DFT results

In the lab, B4 Fe2 Mo1 (Immm) shows a volume of 8.47 Å³/atom (diffraction).
Q: What does PET-OMat-S (machine-learned potential) give for B4 Fe2 Mo1 in No. 71?
A: The cell volume per atom is 8.3 Å^3/atom.

Q: What does DFT (PBE) give for ordered Sc0.75In0.25N in No. 123?
A: The cell volume per atom is 11.9 Å^3/atom.

Q: What does DFT (PBEsol) give for Zr incorporated on the Ti sublattice in Si1 Ti1 in No. 65 (under +1.2% of biaxial strain in the (100) plane, 1 in 16)?
A: The energy of substitution is 0.14 eV.

Q: What does MEAM (force field) give for the (10-10) surface of FePd in P63/mmc (9.3 Å film)?
A: The surface energy is 1.81 J/m².

Task: estimate the DFT (PBEsol) result for double perovskite LiBa2ReO6.
Answer: ε(0) 24.4

Task: estimate the r2SCAN+D3(BJ) result for a sheet of ZnTiAs2S8 in C2 (1 layer).
Answer: E_form -0.47 eV per atom

Q: What does DFT (PBE) give for C2 Ge1 Si2 Sn2 Ti1 in No. 156?
A: The volumetric mass density is 4.808 g/cm3, the nearest-neighbor distance averaged over all atoms is 2.217 Å, the a-axis lattice constant is 3.558 Å, the unit-cell edge length c is 13.80 Å, the average nearest-neighbor distance around Ge (CN = 3) is 2.401 Å and the average nearest-neighbor distance around Ti (CN = 3) is 2.625 Å.

Q: What does WC give for the (110) surface of Ru2FeSn in Fm-3m (6.5 Å film)?
A: The total magnetic moment per atom is 0.88 μ_B/atom.

Q: What does DFT (PBEsol) give for ordered Hf0.5Zr0.5N in No. 123?
A: The cell volume per atom is 11.6 Å^3/atom.

Experimentally, bulk Ga1 O4 P1 (P3121) has a band gap of 7.1 eV.
Task: estimate the PBE0@PBE result for the (100) face of Ga1 O4 P1 in No. 82 (4.9 Å film).
Answer: theoretical band-gap energy 5.69 eV

Q: What does DFT (PBE) give for Mg1 O6 Si1 Sn1 Zn1 in No. 146?
A: The hole effective mass (harmonic mean over directions) is 3.760 m_0, the G_VRH is 60.75 GPa, the Young's modulus (Voigt–Reuss–Hill average) is 152.2 GPa, the C11 is 287.4 GPa, the C12 is 101.2 GPa and the C13 is 17.38 GPa.

Task: estimate the DFT (PBE) result for Lu2 N4 O3 Si3 in No. 113.
Answer: E_form -2.00 eV per atom